Calculated properties

Compound & Symmetry & System & experiment & Method & Remark & Maximum zone-center phonon frequency (no LO-TO splitting) [cm⁻¹] \\
\hline
ordered Bi2SbTe2.5Se0.5 & No. 156 & - & - & SevenNet-0+D3(BJ) (machine-learned potential) & without LO-TO splitting & 157 \\
rock-salt HfC & Fm-3m & - & - & PET-OMAD-S (machine-learned potential) & without LO-TO splitting & 401 \\
ordered In0.5Ga0.5S & No. 187 & - & - & PBE+D3(BJ) & without LO-TO splitting & 333 \\
CuTe & - & 2D slab, both in-plane lattice constants changed by +3% & - & GGA-PBE & without LO-TO splitting & 177 \\
ordered Mg0.5Zn0.5O & No. 156 & shear strain of +4.5% between the [1-100] and [11-20] directions & - & GGA-PBE & without LO-TO splitting & 514 \\
LiCrRu2 & No. 225 & - & - & MACE-MPA-0 (machine-learned potential) & without LO-TO splitting & 420 \\
chalcopyrite AgAlSe2 & I-42d & -1.5% biaxial strain in the (100) plane & - & GGA-PBE & without LO-TO splitting & 349 \\
rocksalt InN & No. 225 & at a pressure of 3 GPa & InN (F-43m): highest zone-centre phonon 457 cm⁻¹ (film, Raman scattering) & GGA-PBEsol & without LO-TO splitting & 295 \\
ScCoO3 & No. 167 & - & - & PET-OMat-S (machine-learned potential) & without LO-TO splitting & 709 \\
hexagonal BaTiO3 & No. 194 & - & BaTiO3 (P4mm): highest zone-centre phonon 515 cm⁻¹ (single crystal, Raman) & GGA-PBEsol & without LO-TO splitting & 777 \\
Ge3Si & P3m1 & -1.5% uniaxial strain along [0001], other dimensions held & - & DFT-LDA & without LO-TO splitting & 410 \\
BN & - & sheet, +3% biaxial strain in its plane & - & Tersoff (force field) & without LO-TO splitting & 1485 \\
ordered Sn0.5Ge0.25Si0.25 & No. 115 & (001) in-plane biaxial strain of -1% & - & PBE+D3 & doubtful: the k-mesh, or the interpolation on it, may be too coarse; without LO-TO splitting & 321 \\
Zr2C & No. 166 & - & - & GGA-PBEsol & without LO-TO splitting & 575 \\
Ba2YNbO6 & Fm-3m & +1% biaxial strain in the (111) plane, other dimensions held & unstrained Ba2YNbO6 (Fm-3m): highest zone-centre phonon 806 cm⁻¹ (powder, Raman) & PET-MAD-S 1.6+D3(BJ) (machine-learned potential) & without LO-TO splitting & 774 \\
GaAl2Sb3 & No. 119 & - & - & GGA-PBEsol & without LO-TO splitting & 334 \\
HgBa2CuO4 & P4/mmm & -1.5% biaxial strain in the (001) plane & - & MACE-MPA-0 (machine-learned potential) & without LO-TO splitting & 587 \\
NbWS4 & - & 2D slab, both in-plane lattice constants changed by +1.6% & - & r²SCAN & without LO-TO splitting & 394 \\
SnFCl & No. 129 & lattice fixed to that of PbFCl & - & AM05 & without LO-TO splitting & 283 \\
LiAg3Cl4 & No. 12 & - & - & MACE-MPA-0 (machine-learned potential) & without LO-TO splitting & 204 \\
epsilon-FeSi & - & [111] axis strained uniaxially by -0.8% & unstrained FeSi (cubic, P213): highest zone-centre phonon 466 cm⁻¹ (single crystal, 20 K, infrared reflectivity with Kramers-Kronig analysis) & SevenNet-0 (machine-learned potential) & without LO-TO splitting & 404 \\
AuCr2GaO4 & No. 12 & - & - & SevenNet-0 (machine-learned potential) & not the ground state; without LO-TO splitting & 578 \\
NbAs & No. 109 & (001) in-plane biaxial strain of -2% & NbAs (I41md): highest zone-centre phonon 268 cm⁻¹ (at room temperature, by Raman spectroscopy, on a single crystal) & PET-OMAD-S (machine-learned potential) & without LO-TO splitting & 284 \\
Mg2ZnO3 & P-3m1 & -0.8% uniaxial strain along [0001] & - & r²SCAN & without LO-TO splitting & 638 \\
orthorhombic NaTaO3 & Pnma & +2% uniaxial strain along [001] & - & GGA-PBE & without LO-TO splitting & 911 \\
wurtzite Si0.5Ge0.5 & No. 186 & [11-20] axis strained uniaxially by -4.5% & Si0.5Ge0.5 (diamond-type random alloy, Fd-3m): highest zone-centre phonon 490 cm⁻¹ (film, 300 K, Raman scattering) & vdW-DF-C09 & without LO-TO splitting & 417 \\
rocksalt TaC & - & [001] axis strained uniaxially by -1.5% & - & GGA-PBEsol & without LO-TO splitting & 615 \\
TiRe & Cmmm & - & - & DFT-LDA & without LO-TO splitting & 282 \\
PbPd3Se4 & Pmmm & - & - & MACE-MPA-0 (machine-learned potential) & without LO-TO splitting & 239 \\
Hf3Ti2NbN6 & Amm2 & - & - & PET-MAD-S 1.6 (machine-learned potential) & without LO-TO splitting & 628 \\
ordered InGa0.5Al0.5O3 & No. 187 & at a pressure of 4 GPa & - & r²SCAN & without LO-TO splitting & 762 \\
YSc5N6 & No. 164 & - & - & PET-OMAD-S (machine-learned potential) & without LO-TO splitting & 649 \\